r²SCAN run on tetragonal Co5Y2P2 in P4/mmm finished: magnetic moment = 0.14 μB/atom
GGA-PBEsol run on langasite-type SnGa5La3O14, (0001) in-plane biaxial strain of -1% finished: volume = 13.0 Å^3/atom; vs experiment: unstrained SnGa5La3O14 (P321): volume = 13.19 Å³/atom (diffraction)